First-principles data

crystal; space group; system; measured; theory; result
triclinic Co1 La1 Mn1 O6 Ra1; P-1; -; -; r2SCAN+U; net magnetic moment 0.0 μB/atom
orthorhombic B1 N1 Ta3; Pnma; -; -; r2SCAN+rVV10; "density 15.17 g/cm³; energy above competing phases 34 meV/atom; cohesive energy 8.20 eV/atom; states at Fermi level 0.36 per eV per atom"
tetragonal LiFeF4 (lithium iron fluoride); P-421m; -; -; a study of an altermagnet's splitting in HSE06 (with PBE+U's k-mesh correction); mean altermagnetic splitting in HSE06 0.044 eV
tetragonal ordered Na0.5Li0.5MgN; P4/nmm; -; -; HSE06; computed least direct gap 2.67 eV
MnTeO4; I-4; -; -; r2SCAN+U; density 2.96 g/cm³
tetragonal CsZn4As3 (cesium zinc arsenide); P4/mmm; -; volume = 23.08 Å³/atom (200 K, diffraction); HSE06; volume 24 Å³/atom
MnVO3; Cc; double counting: following, kelvin: 600; -; PBEsol+DMFT at 600 K; magnetic ions' share of the states at the poorer edge of that gap 82 %
orthorhombic LuReB4 (lutetium rhenium boride); Cmmm; -; -; r2SCAN; bulk modulus 246 GPa
Gd2ZnS4; Pc; -; -; PBE; volume 22 Å³/atom
rhombohedral CsBa2Co2F9 (cesium barium cobalt fluoride); R3m; -; -; r2SCAN; "largest atomic moment 2.57 μB; magnetisation 0.00 T; lead of parallel spins over the best other order -26 meV per magnetic atom"
Pr10Si6O22(CN)N3; P3; -; -; r2SCAN; density 5.64 g/cm³
orthorhombic LaYCrN4 (lanthanum yttrium chromium nitride); Cmcm; -; -; r2SCAN; net magnetic moment 0.0 μB/atom
NpOsPd; P3m1; -; -; PBE; formation energy -0.1 eV/atom
rhombohedral NiCoO2 (nickel cobalt oxide); R-3m; -; -; r2SCAN+U; computed band gap 2.7 eV
tetragonal HgPt2I6 (mercury platinum iodide); I4/mcm; -; -; r2SCAN+rVV10; "density 6.14 g/cm³; cohesive energy 2.55 eV/atom"
orthorhombic Fe1 O8 Sb1 V2; Cmmm; -; -; r2SCAN+U; net magnetic moment 0.0 μB/atom
hexagonal NaNbO2 (sodium niobium oxide); P63/mmc; -; -; r2SCANh; formation energy -2.5 eV/atom
tetragonal Zr2RuPtSb2 (zirconium ruthenium platinum antimonide); I-42d; -; -; r2SCAN; net magnetic moment 0.0 μB/atom
rhombohedral KInSe2 (potassium indium selenide); R-3m; -; KInSe2 (C2/c): band gap = 2.71 eV (film, UV/visible spectroscopy); r2SCANh; computed band gap 2.2 eV
tetragonal TiCo2PtH (titanium cobalt platinum hydride); P4/mmm; -; -; r2SCAN; "largest atomic moment 0.92 μB; magnetisation 0.21 T; size of the spin polarisation at Fermi level 75 %"
Zr5GaSn3; P63/mcm; -; -; r2SCAN; "density 7.59 g/cm³; energy above competing phases -62 meV/atom; cohesive energy 5.29 eV/atom; states at Fermi level 0.62 per eV per atom"
rhombohedral TlAgCd2Te3 (thallium silver cadmium telluride); R3m; -; -; r2SCAN+rVV10; "density 6.75 g/cm³; energy above competing phases 71 meV/atom; cohesive energy 2.57 eV/atom"
trigonal As2 Hg1 O6; P-31m; -; -; r2SCANh; computed band gap 2.5 eV
clinopyroxene CoGeO3; -; -; volume = 11.11 Å³/atom (diffraction); r2SCAN+U; volume 11 Å³/atom